Hf6CuAs2 in P-62m, (10-10) surface, 19.0 Å film by PET-OMat-S (machine-learned potential) => surface energy per unit area 1.60 J/m²
NiSi in Pmmn, (100) surface, 8.8 Å film by r2SCAN+rVV10 => calculated VBM–CBM gap 0.00 eV; vs experimental value: bulk NiSi (Pnma): band gap 0 eV (a metal, no gap)
Fe3Ir8 in C2/m, no. 12, (100)-oriented surface, 12.2 Å slab by HSE06 => calculated VBM–CBM gap 0.00 eV
InGa7Te2Se6 in P3m1, no. 156, neutral H_{i}, 48 atoms/cell by HSE06+D3(BJ) => calculated largest energy gap near the Fermi level 0.671 eV, calculated highest occupied to lowest unoccupied eigenvalue gap 0.000 eV
Ca2Ir4InGe3 in C222, Pt substituting for Ir (site 1 of 3), 1 in 12 by r2SCAN => substitution energy -0.23 eV
In4AlAsSb4 in P1, no. 1, Cd_{In} (site 2 of 4), 1 of 12 replaced by optB88-vdW (remark: doubtful: it includes the strain energy of another functional's geometry) => substitution energy 0.44 eV
Ti3TaNb in C2/m, no. 12 by optB88-vdW => near-Fermi-level density of states (DOS, window half-width ≈ 0.2 eV) 1.421 states/eV per atom
Ba2WO5 in Pnma, no. 62, Sr_{Ba} (site 1 of 2), 1 of 8 replaced by r2SCAN => cell parameter a 7.415 angstrom, b 5.720 angstrom, c 11.41 angstrom, mean dopant–neighbour distance over the 10 closest atoms 2.784 angstrom, volume change per atom -1.413 %
Na6H2Cl3F in Cm, no. 8 by SevenNet-l3i5 (machine-learned potential) => E_form -1.38 eV/atom
Sc3Au2Cu in P4/mmm, no. 123, (110)-oriented surface, 11.7 Å slab by HSE06 => work function Φ 3.74 eV
BaSrZnBi2 in Cmc21, no. 36 by GW (G0W0@HSE06) => calculated VBM–CBM gap 0.52 eV
Na2AgTlF6 in R3, no. 146, neutral Tl_{i}, 30 atoms/cell by r2SCAN+D3(BJ)-ATM => calculated largest energy gap near the Fermi level 1.218 eV, calculated highest occupied to lowest unoccupied eigenvalue gap 0.000 eV
lanthanum scandium oxide in R-3, no. 148 by PBEsol => E_form -3.48 eV/atom
AgZn2GaS4, (100) surface slab, approximately 11 Å in thickness, {110}-oriented with respect to the parent tetragonal axes by r2SCAN => calculated smallest direct gap 1.945 eV
Hf2Pt9Ga in P4/mmm, no. 123, neutral Ga_{Pt} (site 3 of 4), 24 atoms/cell by HSE06 => near-Fermi-level density of states (DOS, window half-width ≈ 0.4 eV) 0.238 states/eV per atom
AgCuAl3 in I4mm, no. 107, (110)-oriented surface, 7.9 Å slab by HSE06 => near-Fermi-level density of states (DOS, window half-width ≈ 0.2 eV) 0.365 states/eV per atom
Mn3Rh in Pm-3m, no. 221, (111)-oriented surface, 4.1 Å slab by r2SCAN => near-Fermi-level density of states (DOS, window half-width ≈ 0.2 eV) 1.399 states/eV per atom
half-Heusler TiNiSb, (110)-oriented surface, 12.5 Å slab by PBEsol => near-Fermi-level density of states (DOS, window half-width ≈ 0.2 eV) 0.706 states/eV per atom
NbSnPtS6 in P3m1, neutral Sn interstitial, 36-atom cell, from the pure elements by r2SCAN+rVV10 => E_form 0.62 eV
RbZnI3 in C2/m, (001) surface, 5.8 Å film by HSE06 => electron affinity (EA) 1.97 eV
Ti4GaSn in P-6m2, no. 187, (11-20)-oriented surface, 6.9 Å slab by PBEsol => work function Φ 4.38 eV
BaMgAg in Pnma, no. 62, (001)-oriented surface, 9.0 Å slab by HSE06 (remark: doubtful: it includes the strain energy of another functional's geometry) => surface energy per unit area 0.51 J/m²
Cs2MoOCl5 in I4mm, no. 107, (100)-oriented surface, 3.6 Å slab by r2SCAN+D3(BJ) (remark: doubtful: it includes the strain energy of another functional's geometry) => surface energy per unit area 0.18 J/m²
foordite (tin niobate), (001)-oriented surface, 11.1 Å slab by HSE03 => VBM depth below vacuum 7.13 eV
Ag3ZnIn3 in P63/mmc, no. 194 by PET-OMAD-S (machine-learned potential) (remark: without LO-TO splitting) => top zone-centre optical mode 182 cm^-1
Ta4VN5 in P-6m2, neutral B interstitial, 40-atom cell, from the pure elements by SevenNet-0 (machine-learned potential) => E_form 1.15 eV
GaAl6PAs6 in R3m, no. 160, neutral Al_{i}, 42 atoms/cell by PBEsol+D3(BJ) => calculated highest occupied to lowest unoccupied eigenvalue gap 0.000 eV
Sc3RhCo2 in P4/mmm, no. 123, (101)-oriented surface, 11.8 Å slab by HSE06 (remark: doubtful: it includes the strain energy of another functional's geometry) => surface energy per unit area 1.83 J/m²
Ti2V4Co5Ir in Imm2, no. 44 by PET-OMat-S (machine-learned potential) => cell volume per atom 12.9 A^3/atom
Zr4VIrGa2 in I4/mmm, no. 139 by PBEsol+DMFT => maximum long-time d-shell magnetic moment in the paramagnetic phase 0.507 Bohr magnetons, largest instantaneous d-shell magnetic moment 1.873 Bohr magnetons, ratio of the quasiparticle effective mass to the band mass 1.162
CaPtGe in P31m, no. 157 by HSE06 => near-Fermi-level density of states (DOS, window half-width ≈ 0.4 eV) 0.338 states/eV per atom
ZrTaW14 in Cmmm, no. 65, neutral V_{W} (site 3 of 6), 32-atom cell, chemical potentials of the pure elements by PBEsol => E_form 3.35 eV